Computed values

Q: What does r2SCAN+rVV10 give for a freestanding sheet of SnPbO2 (space group P21/m) (2 layers)?
A: The computed energy gap is 1.59 eV.

Measurements on bulk GaP (sphalerite, F-43m) find a band gap of 2.24 eV (298 K).
Task: estimate the PBE+D3(BJ) result for the gallium phosphide(110) surface (5.8 Å film).
Answer: computed energy gap 0.47 eV

Experimentally, bulk GaN (zincblende, F-43m) has a band gap of 3.3 eV (0 K, direct).
Task: estimate the PBEsol result for the zinc-blende gallium nitride(110) surface (space group F-43m) (11.3 Å film).
Answer: computed energy gap 1.55 eV

As measured, bulk HfO2 (monoclinic, P21/c) has a band gap of 5.8 eV.
Q: What does HSE06@PBE give for the m-hafnium oxide(001) surface (7.8 Å film)?
A: The computed energy gap is 6.10 eV.

Task: estimate the revPBE result for the AlGa2P2As(100) surface (space group I-4m2) (7.8 Å film).
Answer: computed energy gap 1.15 eV

Q: What does HSEsol give for the (11-20) surface of CdZnTe2 (space group P3m1) (4.5 Å film)?
A: The computed energy gap is 3.17 eV.

Measurements on bulk Ta2O5 (Amm2) find a band gap of 4.0 eV (powder, diffuse reflectance).
Task: estimate the HSE06@PBE result for the tantalum pentoxide(010) surface (space group Pmmn) (19.7 Å film).
Answer: computed energy gap 2.90 eV

Q: What does r2SCAN give for Ga3Al2P2As3 (space group Cm)?
A: The computed energy gap is 1.46 eV.

Task: estimate the LDA result for the LiBGeO4(100) surface (space group I-4) (4.6 Å film).
Answer: computed energy gap 3.72 eV

Measurements on bulk Mo2N (phase not stated) find a band gap of 0 eV (a metal, no gap).
Q: What does LDA give for the (10-11) surface of Mo2N (space group R-3m) (12.2 Å film)?
A: The computed energy gap is 0.00 eV.

Task: estimate the PBEsol result for CSi3 (space group P-4m2).
Answer: computed energy gap 0.00 eV

Q: What does PBE0@PBE give for the (100) surface of monoclinic AlNbO4 (space group C2/m) (17.5 Å film)?
A: The computed energy gap is 5.89 eV.